Computed values

We ran r²SCAN on a substitutional Sb impurity at the S site in orthorhombic FeS2 (1 of 16 replaced) and found that its net magnetic moment of the simulation cell (spin only) is 1 μ_B and its highest spin magnetic moment among all atomic sites is 0.353 μ_B.
When Fe5PtNi4 [P2/m] is calculated with MACE-MPA-0 (machine-learned potential), the formation energy per atom is -0.1 eV/atom.
When SnGe2S5O [P1, triclinic] is calculated with GGA-PBE, the atomic volume is 24 Å³ per atom.
When a (001)-oriented rock salt ZrN surface [Fm-3m, cubic] (d_slab = 6.9 Å) is calculated with revPBE, the density of electronic states g(E) within roughly 0.2 eV on either side of the Fermi level is 0.314 states/eV per atom.
We ran GGA-PBEsol on the neutral Ta vacancy (4-fold site) in Ta5Si3 [Fmmm, orthorhombic] (32-atom supercell) and found that its density of electronic states g(E) within roughly 0.4 eV on either side of the Fermi level is 0.365 states/eV per atom.
When an ultrathin sheet of HfZrS4 [P2/m, monoclinic] (layer number N = 1) is calculated with GGA-PBEsol (remark: doubtful: it includes the strain energy of another functional's geometry), the formation energy per atom is -1.6 eV/atom.
When a (11-20)-oriented hexagonal VB2 surface (d_slab = 7.5 Å) is calculated with GGA-PBE, the surface energy per unit area is 3.1 J/m2.
When a (11-20)-oriented Si-XII surface (16.4-Å-thick slab passivated with hydrogen) is calculated with LDA, the electron affinity χ is 4.2 eV.
When a (11-20)-oriented Ni3CuSn2 surface [P-6m2, hexagonal] (d_slab = 6.5 Å) is calculated with GGA-PBE, the work function is 4.5 eV.
In experiments on PbSe (Fm-3m), the band gap is 0.28 eV (cubic, direct). When rock salt PbSe [Fm-3m, cubic] is calculated with HSE06@PBE, the calculated bandgap is 0.8 eV.
We ran GGA-PBEsol on a (11-20)-oriented MgZn2S2Se surface [P3m1, trigonal] (d_slab = 5.9 Å) and found that its surface energy per unit area is 0.5 J/m2.
When a (010)-oriented FeCoB surface [Ima2, orthorhombic] (d_slab = 10.0 Å) is calculated with GGA-PBEsol, the surface energy per unit area is 3.6 J/m2.
In experiments on SnSe (Pnma), the smallest direct gap is 1.07 eV (orthorhombic (GeS-type, Pnma), single crystal, 20 K, photoreflectance). We ran LDA on α-SnSe [Pnma] and found that its calculated smallest valence-to-conduction band gap at the same k-point is 0.654 eV.
When a (100)-oriented RuB2 surface [Pmmn, orthorhombic] (d_slab = 7.1 Å) is calculated with LDA (remark: doubtful: it includes the strain energy of another functional's geometry), the surface energy per unit area is 3.1 J/m2.
We ran LDA on CdMg3Zn2Se6 [P3m1] and found that its mass density is 4.492 g cm⁻³, its average nearest-neighbor distance ⟨dNN⟩ is 2.482 Å, its cell parameter a is 4.090 Å, its unit-cell parameter c is 20.16 Å, its mean Zn–neighbor distance (4 nearest neighbors) is 2.459 Å and its mean Mg–neighbor distance (4 nearest neighbors) is 2.524 Å.
We ran LDA (VWN) on fcc Rh and found that its density of electronic states g(E) within roughly 0.4 eV on either side of the Fermi level is 1.344 states/eV per atom.